{"formula": "TiAl5", "sg": "C2/m", "xc": "v2-sregTM", "density of states within about 0.2 eV of the Fermi energy [states/eV per atom]": 0.676}
{"formula": "CoNi3Cu2", "sg": "P4mm", "case": "(110) facet, 3.5 Å thick film", "xc": "PBEsol+DMFT", "max. long-lived d moment (PM state) [μ_B]": 1.649, "max. d-shell μ_inst [μ_B]": 1.872}
{"formula": "TiNiAg", "sg": "I4mm", "case": "(110) facet, 8.9 Å thick film", "xc": "HSE06", "remark": "doubtful: it includes the strain energy of another functional's geometry", "surface energy γ [J m-2]": 1.69}
{"formula": "PtAgO2", "sg": "C2/m", "case": "(110) facet, 8.8 Å thick film", "xc": "HISS", "remark": "doubtful: it includes the strain energy of another functional's geometry", "surface energy γ [J m-2]": 2.32}
{"formula": "Au4In3Sn3", "sg": "P3m1", "xc": "r²SCAN+SOC", "density of states within about 0.4 eV of the Fermi energy [states/eV per atom]": 0.347}
{"formula": "AlB2", "case": "slab cut parallel to the (10-11) plane, ~10 Å thick, outermost Al replaced by In", "xc": "r²SCAN", "remark": "doubtful", "electron work function [eV]": 3.36}
{"formula": "ScGa3Al3N7", "sg": "Cm", "case": "S at the N position (S_{N}) (site 3 of 7), 1 out of 21", "xc": "LDA", "remark": "doubtful: it includes the strain energy of another functional's geometry", "substitutional energy [eV]": 2.74}
{"formula": "cubic Hf3N4", "sg": "I-43d", "expt.": "band gap 2.05 eV (soft X-ray absorption and emission spectroscopy)", "xc": "GW (G₀W₀@PBEsol)", "theoretical widest DOS gap near the Fermi level EF [eV]": 1.511, "theoretical HOMO-LUMO energy gap ΔEHL [eV]": 1.511}